Within SevenNet-0 (machine-learned potential), MnPd₅ [P6̄2m, hexagonal] (remark: not the ground state) is found to have a shear modulus (Hill average) of 33.69 GPa, a Young's modulus (Hill average) of 93.72 GPa, an elastic constant C11 of 195.8 GPa, an elastic constant C12 of 133.7 GPa, an elastic constant C13 of 102.5 GPa and an elastic constant C33 of 222.0 GPa. Within DFT-PBEsol, Mg₂Hg₂ZnS₅ [R3m, rhombohedral] is found to have a volume of 23.0 Å³/atom. LiScAgAl [F4̄3m, cubic] was studied in MS2, where its formation energy equals -0.35 eV/atom. Within hybrid DFT (HSE06), Cs2CaS2 [Ibam] is found to have a highest zone-centre vibration of the computed cell of 302.9 cm⁻¹. Hf2CdC [R-3m] was studied in PET-OMat-S (machine-learned potential), where its formation energy equals -0.63 eV/atom. scheelite-type scandium vanadate [I4₁/a, tetragonal] ((001) in-plane biaxial strain of +1.5%) was studied in r2SCAN+rVV10, where its volume equals 10.5 Å³/atom. Measurements on unstrained ScVO4 (I41/amd) find a volume of 11.72 Å³/atom (diffraction). Within DFT-PBEsol, Sr₂Au₃Pb [R3̄m, rhombohedral] is found to have a formation energy of -0.52 eV/atom. Within MACE-MPA-0 (machine-learned potential), AgHg₂GaTe₄ [I4̄2m, tetragonal] is found to have a volume of 34.6 Å³/atom. Within HSEsol, Ir4PdAuZn6 [I4/mmm] (+2% uniaxial strain along [001], other dimensions held) is found to have a calculated band gap of 0.00 eV. Within SCAN, InGaAl₂P₄ [I4̄, tetragonal] is found to have a volume of 21.5 Å³/atom. HfTiSe4 [C2/m] (on the lattice of HfSnSe4) was studied in rVV10, where its lowest optical phonon at the zone centre (negative if imaginary) equals -91.29 cm⁻¹. MgZrRhZn [F4̄3m, cubic] was studied in DFT-PBEsol, where its volume equals 16.5 Å³/atom. NaAcSbH [P6̄m2, hexagonal] (uniaxial strain ∥ [0001]: +2%, transverse dimensions constant) was studied in hybrid DFT (HSE06) (remark: without LO-TO splitting), where its highest zone-center phonon equals 806 cm-1. HfAgNiCu [Pmmm] was studied in DFT (r2SCAN), where its formation energy equals 0.02 eV/atom. Cs₂Mg₂PBi [P4mm, tetragonal] was studied in DFT (r2SCAN) (remark: doubtful: two programs disagree under PBEsol), where its electron effective mass equals 0.38 m_e. Within DFT (LDA), CsRbAs₂H₂ [Cm, monoclinic] (remark: doubtful: the gap is so narrow that the bands may be crossed or inverted) is found to have a calculated band gap of 0.13 eV. Within DFT-PBEsol, hexagonal magnesium boron nitride (-1.5% strain applied along the [11̄00] axis) (remark: without LO-TO splitting) is found to have a highest zone-center phonon of 1814 cm-1. Within DFT (r2SCAN), B11 TiAu (+1.6% strain applied along the [001] axis) is found to have a density of states within about 0.2 eV of the Fermi level of 0.497 states/eV per atom, a mean Fermi velocity of 4.513 10⁵ m/s, an energy relative to the unstrained cell of 1.535 meV/atom and a uniaxial stress, positive in tension of 1.772 GPa. CaMg₂Ni₂ [I4/mmm, tetragonal] was studied in DFT (LDA), where its formation energy equals -0.10 eV/atom. tetragonal scheelite BVO ((110) in-plane biaxial strain of -3%) was studied in DFT (r2SCAN), where its static dielectric constant equals 54.5. In experiments on unstrained BiVO4 (C2/c), the static permittivity is 68 (ceramic, microwave frequency). Within PET-OMAD-S (machine-learned potential), In₃Al₂P₂Sb₃ [R3m, rhombohedral] (using the In₃Ga₂P₂Sb₃ cell parameters) is found to have a lowest optical phonon at the zone centre (negative if imaginary) of 25.00 cm⁻¹. Within DFT-PBEsol, Sc2GeC [P63/mmc] (remark: without LO-TO splitting) is found to have a highest zone-center phonon of 580 cm-1. MgCu₂Ga [P4/mmm, tetragonal] was studied in SOGGA, where its elastic Debye temperature equals 341.1 K. Within DFT (r2SCAN), TiV₂MoO₆ [R3, rhombohedral] (remark: doubtful) is found to have a lattice constant a of 5.023 Å, a lattice constant c of 14.31 Å, a density of 5.445 g/cm³, a mean distance to the nearest neighbour of 1.980 Å, a shortest distance from Ti to its first shell of neighbours of 1.922 Å and a longest distance from Ti to its first shell of neighbours of 2.060 Å. GaAlIn₂SbAs₃ [Pmm2, orthorhombic] was studied in optB88-vdW (remark: without LO-TO splitting), where its highest zone-center phonon equals 319 cm-1. 8H-silicon carbide (+1.5% strain applied along the [11̄00] axis) was studied in DFT (r2SCAN), where its energy relative to the unstrained cell equals 3.533 meV/atom and its uniaxial stress, positive in tension equals 7.275 GPa. TiTa₂Nb₃ [P4/mmm, tetragonal] was studied in hybrid DFT (HSE06), where its calculated band gap equals 0.00 eV. Within DFT-PBEsol, Mg₂Rh [P3̄m1, trigonal] is found to have a density of states within about 0.2 eV of the Fermi level of 0.449 states/eV per atom, a shear modulus (Hill average) of 30.93 GPa, a Young's modulus (Hill average) of 83.08 GPa, an elastic constant C11 of 161.9 GPa, an elastic constant C12 of 72.43 GPa and an elastic constant C13 of 40.53 GPa. Cr₂Pd [P4/nmm, tetragonal] (at 2 GPa) was studied in DFT-PBEsol, where its volume equals 12.3 Å³/atom. Na₂Au₂Ba₂Te₃Se [P1, triclinic] was studied in DFT-PBEsol, where its static dielectric constant equals 12.1. GaB₄N₃P₂ [Imm2, orthorhombic] was studied in DFT-PBEsol, where its formation energy equals -0.25 eV/atom. LaFe₂C₂ [I4/mmm, tetragonal] ((001) in-plane biaxial strain of +3%) was studied in DFT-PBEsol (remark: without LO-TO splitting), where its highest zone-center phonon equals 596 cm-1.